DFT results

| Formula | Symmetry | System | Functional | Remark | Result | measured |
|---|---|---|---|---|---|---|
| zinc-blende cadmium telluride | No. 216 | temperature: 600, bands: hse06, carriers: electrons, doping: 19 | AMSET without the carriers' screening of phonons (r²SCAN's bands fitted to HSE06's, with spin-orbit coupling) | - | n-type carrier mobility at 600 K computed with AMSET 242 cm²/Vs; AMSET-calculated n-type mobility at 600 K along the axis with the second-highest mobility 242 cm²/Vs; polar optical phonon (POP) fraction of intrinsic electron scattering at 600 K 96 %; Fröhlich scattering rate for electrons in the pristine material at 600 K 60.5 per ps; electron mobility at n = 10¹⁹ cm⁻³ and 600 K (AMSET) 169 cm²/Vs; n-type electrical conductivity from AMSET at a carrier density of 10¹⁹ cm⁻³ and T = 600 K 270 S/cm | - |
| AgDyO$_{2}$ | No. 166 | - | r²SCAN | - | atomic volume 16 Å3/atom | - |
| CrBaN$_{2}$ | No. 129 | - | r²SCAN | the magnetic order is undecided | net magnetization 0.5 μB per atom | - |
| SrLa5In6 | Immm | - | r²SCAN | - | net magnetization 0.0 μB per atom | - |
| SnIn$_{3}$Au$_{4}$ | No. 25 | - | r²SCAN+rVV10 | - | plasma frequency along the a axis 7.15 eV; b-axis plasma frequency 7.30 eV; plasma energy along the c direction 5.93 eV; maximum plasma frequency over all directions 7.30 eV | - |
| LiPbCl3 | Cmc21 | - | HSE06+D3 | - | atomic volume 26 Å3/atom | - |
| Ga2GeSe | I-42d | - | perturbation theory (r²SCAN) | - | ion-clamped dielectric constant passed to AMSET 12.1 | - |
| 1T-HfS2 | P-3m1 | - | r²SCAN+D4 | - | computed E$_{g}$ 1.4 eV | band gap 2.0 eV (1T layered) |
| chrysoberyl (beryllium aluminate) | - | (201)-oriented surface | r²SCAN | - | surface formation energy 2.0 J m-2 | - |
| 9R-barium manganite | - | (10$\bar{1}$1)-oriented surface | r²SCAN+U | - | E$_{vac}$ − E$_{VBM}$ 4.3 eV | - |
| Sn$_{2}$Ti$_{3}$O$_{10}$ | No. 35 | - | r²SCAN | - | density 5.40 g/cm3; formation energy with respect to competing phases 36 meV atom⁻¹; cohesive energy per atom 5.97 eV/atom | - |
| zirconium tin carbide MAX phase | - | - | r²SCAN with the coupling to phonons | - | linear specific heat coefficient at the r2SCAN level 4.59 mJ/(mol K²) | - |
| TiCu$_{4}$Te$_{4}$ | No. 215 | - | r²SCAN+rVV10 | - | net magnetization 0.0 μB per atom | - |
| Pt$_{4}$Sc$_{5}$Ge$_{6}$ | No. 71 | - | r²SCAN | - | width of the photon-energy interval showing hyperbolic behaviour 0.00 eV; C* 1; CIELAB lightness 75.3; redness (a*) 1; CIE 1976 colour parameter b* 0.0; plasma energy (minimum over polarisation directions) 1.59 eV | - |
| Ni$_{2}$Co$_{7}$ | No. 162 | - | r²SCAN | - | net magnetization 1.6 μB per atom | - |
| Al$_{7}$GaN$_{8}$ | No. 8 | - | r²SCAN | - | lattice thermal conductivity κ$_{a}$ at 300 K from r2SCAN BTE calculations 124.96 W/(m·K); κ$_{lat}$,b (300 K, BTE, r2SCAN) 147.10 W/(m·K); c-axis lattice thermal conductivity at 300 K from the Boltzmann transport equation with r2SCAN 137.63 W/(m·K); Λ$_{50}$ at 300 K (phonon BTE, r2SCAN) 654.6 nm; direction-averaged phonon thermal conductivity of the isotopically pure crystal at 300 K from the Boltzmann transport equation with r2SCAN 142.90 W/(m·K); four-phonon contribution to the total scattering rate of heat-carrying phonons at 300 K (BTE, r2SCAN) 2.0 % | - |
| Ta3SiN4 | Pm-3m | - | r²SCAN, for the best-conducting or the mean polarisation | above a zero of ε1 at 5.00 eV that is too damped to count | lowest plasmon resonance energy (max-conductivity or avg. polarization) 21.76 eV | - |
| MnPtZn2 | Pmmn | - | r²SCAN | - | net magnetization 0.0 μB per atom | - |
| MnMgLa$_{2}$O$_{6}$ | No. 148 | - | r²SCAN+U | - | ΔH$_{f}$ -3.2 eV/atom | - |
| GaMn$_{2}$TiC$_{2}$ | No. 194 | - | r²SCAN | - | atomic volume 11 Å3/atom | - |
| Ga4SiSb2Te | I-42m | - | HSE06+D3 | - | ΔH$_{f}$ -0.2 eV/atom | - |
| β-diniobium nitride | No. 162 | (21$\bar{3}$1)-oriented surface | GGA-PBEsol | - | surface formation energy 2.9 J m-2 | - |
| AlIn$_{4}$Zr$_{5}$ | No. 123 | - | r²SCAN | - | density 7.31 g/cm3; formation energy with respect to competing phases 11 meV atom⁻¹; cohesive energy per atom 4.61 eV/atom; N(E$_{F}$) 0.58 per eV per atom | - |
| ZnBi$_{2}$O$_{4}$ | No. 12 | - | r²SCAN | - | high-frequency dielectric constant ε$_{∞}$ (r2SCAN) 5.45 | - |
| strontium arsenate | No. 166 | - | r²SCAN | - | ΔH$_{f}$ -2.5 eV/atom | formation enthalpy -3317.1 kJ/mol (298 K) |
| SnFe$_{2}$S$_{4}$ | No. 62 | - | r²SCAN | - | ΔH$_{f}$ -0.4 eV/atom | - |
| magnesium orthogermanate | No. 36 | - | r²SCAN0 | - | computed E$_{g}$ 6.9 eV | Mg2GeO4 (spinel, Fd-3m): optical gap 5.1 eV (film, spectroscopic ellipsometry) |
| Tl$_{8}$S$_{3}$Cl$_{2}$ | No. 12 | wavelength: 1550 | HSE06 with independent particles, at 1550 nm | - | HSE06 refractive index at 1550 nm (for photon energies below the direct gap) 2.882; birefringence Δn at 1550 nm from the HSE06 band structure (for a photon energy below the direct gap) 0.084 | - |
| TiHf$_{3}$Pb$_{4}$O$_{12}$ | No. 6 | - | r²SCANh | - | atomic volume 14 Å3/atom | - |
| Sc$_{2}$BC$_{2}$ | No. 139 | - | r²SCAN | - | ρ(300 K) 20 uOhm cm | - |
| Rh$_{2}$Mg$_{4}$Th | No. 136 | - | r²SCAN | - | density 6.21 g/cm3; formation energy with respect to competing phases -17 meV atom⁻¹; cohesive energy per atom 3.89 eV/atom; N(E$_{F}$) 0.46 per eV per atom | - |
| AuCuTe$_{2}$Se$_{2}$ | No. 13 | - | r²SCAN+rVV10 | - | atomic volume 24 Å3/atom | - |